First-principles data

AlB2-type ThNi2 / r²SCAN / volume 18 Å³/atom; vs observed: volume = 17.47 Å³/atom (diffraction)
monoclinic HfTa3N6 (P21/m) / r²SCAN / volume 11 Å³/atom
ThRu2B2 (Fddd) / r²SCAN / volume 15 Å³/atom
orthorhombic Ho2Cu2Sn (Cmmm) / r²SCAN / volume 21 Å³/atom
Pd6Zn2B (Fm-3m) / r²SCAN / volume 14 Å³/atom
gamma-MgH2 / r²SCAN / volume 10 Å³/atom; vs observed: MgH2 (P42/mnm): volume = 10.27 Å³/atom (diffraction)
trigonal AlSiO3 (P-31m) / r2SCAN+rVV10 / volume 11 Å³/atom
hexagonal Y5Sb3 (P63/mcm) / r²SCAN / volume 28 Å³/atom
tetragonal Ba3Ti2O6 (I4/mmm) / r²SCAN / volume 16 Å³/atom
orthorhombic CuGeO3 / r2SCAN+U+rVV10 / volume 12 Å³/atom; vs observed: volume = 11.98 Å³/atom (diffraction)
hexagonal CaB2C6 (P6/mmm) / r²SCAN / volume 11 Å³/atom
Ti8AlC4 (I4/m) / r²SCAN / volume 13 Å³/atom